When FeCoAl2 [#123] is calculated with r2SCAN, the energy of formation is -0.3 eV/atom.
We ran r2SCAN on CsCl-type CoSi [#221] and found that its energy of formation is -0.3 eV/atom. Measurements on CoSi (P213) find a formation enthalpy of -95 kJ/mol (give or take 0.021, at 298 K, by Knudsen effusion mass spectrometry).
We ran r2SCAN on HfNiAl [#189] and found that its energy of formation is -0.7 eV/atom.
We ran r2SCAN on CrZr3S6 [#148] and found that its energy of formation is -1.7 eV/atom.